Computed values

[r2SCAN+U] Cr3O4(OH)2 [C2/m]: formation energy from the elements = -2.0 eV/atom
[r2SCAN+rVV10] Hg3Te2Se [#151]: density = 8.84 g/cc, E_compound − E_competing phases = 20 meV/atom, cohesive energy = 1.83 eV/atom
[r2SCAN meta-GGA] Pb8MnO [#12]: cell volume per atom = 27 A^3/atom
[r2SCAN meta-GGA] Co7Ge [Cmmm]: magnetization M = 1.6 Bohr magnetons per atom
[r2SCAN+rVV10] AgBiTe2 [P63mc], no spin: density = 7.33 g/cc, cohesive energy = 2.85 eV/atom [measured: AgBiTe2 (phase not stated): density 8.14 g/cm³ (X-ray density)]
[r2SCAN meta-GGA] Ga5CoSc [#123]: shear elastic modulus = 60 GPa, modulus of elasticity in tension = 151 GPa
[r2SCAN meta-GGA] In8NbS [#164]: density = 7.02 g/cc, cohesive energy = 3.02 eV/atom, total DOS at the Fermi energy = 0.447 per eV per atom
[r2SCAN meta-GGA] Na2PdSn2 [I41/a]: formation energy from the elements = -0.3 eV/atom
[r2SCAN meta-GGA] Ra2ZnWO6 [P63mc]: magnetization M = 0.0 Bohr magnetons per atom
[rev-vdW-DF2] orthorhombic CuGeO3 [#51]: cell volume per atom = 12 A^3/atom [measured: volume 11.98 Å³/atom (diffraction)]
[r2SCAN meta-GGA] Co3Cr3Se8 [R-3m]: largest local moment = 2.77 μB, Js = 0.13 T, FM stabilisation energy against the most favourable competing order = -32 meV per magnetic atom
[r2SCAN meta-GGA] AlAuHf [#187]: formation energy from the elements = -0.6 eV/atom
[HSE06 hybrid DFT] orthorhombic-II HfO2: magnetization M = 0.0 Bohr magnetons per atom
[HSE06 hybrid DFT] CaAgP [Pnma]: computed band-gap energy = 0.9 eV
[r2SCAN+D4] YCl3 [#148]: magnetization M = 0.0 Bohr magnetons per atom
[r2SCAN meta-GGA] BiTi3 [#63]: magnetization M = 0.0 Bohr magnetons per atom
[HSE06 hybrid DFT] B-Ta2O5 [#15]: computed smallest valence-to-conduction band separation at the same k-point = 4.94 eV [measured: Ta2O5 (Amm2): band gap 4.0 eV (powder, diffuse reflectance)]
[r2SCAN+U] NiSbO3F [#9]: largest local moment = 1.69 μB, Js = 0.00 T, FM stabilisation energy against the most favourable competing order = -13 meV per magnetic atom
[r2SCAN+rVV10] Hf6Zr2B3Te6 [R-3m]: density = 9.59 g/cc, E_compound − E_competing phases = 63 meV/atom, cohesive energy = 5.95 eV/atom, total DOS at the Fermi energy = 0.56 per eV per atom
[r2SCAN meta-GGA] CuCsF4 [#140]: computed smallest valence-to-conduction band separation at the same k-point = 2.09 eV
[r2SCAN+rVV10] AgI3 [#166]: formation energy from the elements = -0.1 eV/atom
[GGA-PBE] Be2BO3F [#167]: cell volume per atom = 10 A^3/atom [measured: volume 10.16 Å³/atom (153 K, diffraction)]
[GGA-PBE] LiRbTe [#129]: formation energy from the elements = -1.1 eV/atom
[r2SCAN meta-GGA] CeNi4Sn [F-43m]: density = 9.35 g/cc, E_compound − E_competing phases = 50 meV/atom, cohesive energy = 4.63 eV/atom, total DOS at the Fermi energy = 0.65 per eV per atom